DFT results

crystal; symmetry; system; theory; remark; result; experiment
monoclinic Al2GaN3; No. 8; Cm ordering, 44% unlike pairs; PET-MAD-S 1.6 (machine-learned potential); -; formation energy -1.3 eV per atom; -
monoclinic SnAl2Ga2O8; No. 12; ε_biax = +2% in the (001) plane, all other strains zero; DFT-PBEsol; -; "mean distance to the nearest neighbour 1.892 Å; shortest distance from Al to its first shell of neighbours 1.903 Å; longest distance from Al to its first shell of neighbours 2.069 Å"; -
monoclinic Pd2TaHfSi4; No. 6; -1% isotropic strain within the (100) plane; DFT (r2SCAN); -; volume 16 Å³ per atom; -
monoclinic Ni2Fe2Bi2O9; No. 14; -; PBE+U; -; volume 14 Å³ per atom; -
MoSeTe; -; atomically thin sheet; HSEsol; doubtful: the step to a band edge, which was taken from another method's bands, may not hold here; theoretical band gap 0.3 eV; -
GeTi2O6; C2; -; MACE-MPA-0 (machine-learned potential); -; volume 18 Å³ per atom; -
baddeleyite-type TaNO; -; under uniaxial strain of -3.6% in the [001] direction; HSE06@PBE; -; theoretical band gap 3.1 eV; unstrained TaNO (P21/c): band gap = 2.5 eV
rhombohedral Sb2Se3; R-3m; -; PBE+D3; -; volume 27 Å³ per atom; Sb2Se3 (Pnma): volume = 26.92 Å³/atom (diffraction)
Zn2SnSiO6; R3; -; rigid-ion Morse (force field); -; lowest optical phonon at the zone centre (negative if imaginary) 135.2 cm⁻¹; -
trigonal CuAl2; No. 164; -; PET-OMat-S (machine-learned potential); without LO-TO splitting; highest zone-center phonon frequency 339 cm⁻¹; -
cubic zinc fluoride (ZnF2); No. 225; -; GW (G₀W₀@PBE); -; theoretical band gap 6.0 eV; ZnF2 (P42/mnm): band gap = 7.0 eV
tetragonal CuCoTi2; No. 123; -; EAM (force field); -; bulk modulus 121 GPa; -
FeSi-type RuGe; -; -; PET-OMat-S (machine-learned potential); -; volume 15 Å³ per atom; -
Sr3HfTi2O9; P4/mmm; -; DFT-PBEsol; -; volume 13 Å³ per atom; -
orthorhombic Cu7Ag2NiPt2; No. 25; +1% isotropic strain within the (001) plane; SevenNet-l3i5 (machine-learned potential); -; "energy relative to the unstrained cell 1.168 meV/atom; mean in-plane stress, positive in tension 1.349 GPa"; -
trigonal LuYLa2O6; No. 156; under uniaxial strain of +1% in the [11-20] direction; CHGNet 0.3.0 (machine-learned potential); -; volume 15 Å³ per atom; -
cubic HfO2; Fm-3m; -; GW (G₀W₀@PBE); -; theoretical smallest direct gap 5.218 eV; HfO2 (monoclinic, P21/c): smallest direct gap = 5.61 eV (powder, 300 K, diffuse reflectance)
tetragonal GaScN2; No. 115; under uniaxial strain of +1.5% in the [100] direction; DFT (LDA); -; volume 13 Å³ per atom; -
chalcopyrite copper gallium diselenide; -; -1.5% isotropic strain within the (001) plane; DFT (LDA); -; "lattice constant a 5.441 Å; lattice constant c 11.20 Å; density 5.834 g/cm³; mean distance to the nearest neighbour 2.363 Å; shortest distance from Se to its first shell of neighbours 2.346 Å; longest distance from Se to its first shell of neighbours 2.413 Å"; unstrained CuGaSe2 (chalcopyrite, I-42d): a = 5.618, c = 11.01 Å (298 K), density = 5.56 g/cm³
trigonal NbZrHf4N6; No. 156; -; DFT (r2SCAN); -; formation energy -1.9 eV per atom; -
tetragonal tantalum dioxyfluoride (TaO2F); No. 131; at 4.5 gigapascals; PBE+rVV10L; -; theoretical band gap 2.1 eV; TaO2F (perovskite-type with empty A site, Pm-3m) at ambient pressure: band gap = 4.1 eV (powder, diffuse reflectance)
orthorhombic Ti2PbSrO6; No. 25; uniaxially strained by +3.6% along [010], zero transverse strain; DFT-PBE; -; "energy relative to the unstrained cell 8.553 meV/atom; uniaxial stress, positive in tension 5.565 GPa"; -
trigonal Ti3CN2; No. 164; +1% isotropic strain within the (0001) plane; GFN1-xTB (tight binding); -; "energy relative to the unstrained cell 2.660 meV/atom; mean in-plane stress, positive in tension 4.236 GPa"; -
monoclinic MoTiS4; No. 6; -; PBE+D3(BJ); -; "density 4.346 g/cm³; mean distance to the nearest neighbour 2.398 Å; lattice constant a 5.634 Å; lattice constant b 3.200 Å; lattice constant c 6.055 Å; β of the conventional cell 107.8 °"; -
orthorhombic TiWHf2O8; No. 35; -; DFT-PBEsol; -; net magnetic moment 0.2 μB per atom; -
tetragonal PbAg2GeSe4; No. 82; under uniaxial strain of +1% in the [110] direction; DFT-PBE; -; volume 30 Å³ per atom; -
trigonal ZnHgSeTe; No. 156; -; DFT (LDA); -; volume 27 Å³ per atom; -
SiP; -; sheet, -2% biaxial strain in its plane; DFT-PBEsol; -; "hole mass (harmonic mean over directions) 0.340 m_e; energy relative to the unstrained cell 8.226 meV/atom; mean in-plane stress, positive in tension -2.261 N/m"; -
rhombohedral GePbCSn; No. 160; -; DFT (LDA); -; formation energy 0.9 eV per atom; -
4H-germanium carbide; No. 186; ε_biax = +2% in the (0001) plane, all other strains zero; DFT-PBEsol; -; "hole mass (harmonic mean over directions) 0.389 m_e; energy relative to the unstrained cell 13.62 meV/atom; mean in-plane stress, positive in tension 9.057 GPa"; -
trigonal PbSiGe2; No. 156; +0.75% isotropic strain within the (0001) plane; DFT (r2SCAN); -; density of states at the Fermi level 0.194 states/eV per atom; -
cubic SnCoF6; No. 225; -; PET-OMat-S (machine-learned potential); -; "shear modulus (Hill average) 32.29 GPa; Young's modulus (Hill average) 84.96 GPa; elastic constant C11 177.7 GPa; elastic constant C12 26.18 GPa; elastic constant C44 16.69 GPa; Poisson's ratio (Hill average) 0.315"; -